Simulation summary

crystal	space group	system	experimental value	functional	remark	average volume per atom [Å³/atom]
CeFe2Al3	P6/mmm, hexagonal	-	-	SevenNet-0 (machine-learned potential)	not the ground state	16.3
Rb<sub>3</sub>NbO<sub>4</sub>	I-42m	biaxial ε<sub>∥</sub> = +3%, (100) plane	-	hybrid DFT (HSE06)	-	25.2
MoPdPt	Cmmm	-	-	hybrid DFT (HSE06)	-	14.9
C<sub>4</sub>H<sub>4</sub>FN<sub>3</sub>O	P2<sub>1</sub>/c	at a pressure of 6 GPa	C4H4FN3O (P21/c) at ambient pressure: volume = 9.46 Å³/atom (150 K, diffraction)	rVV10	doubtful: the cell isn't fully relaxed	7.7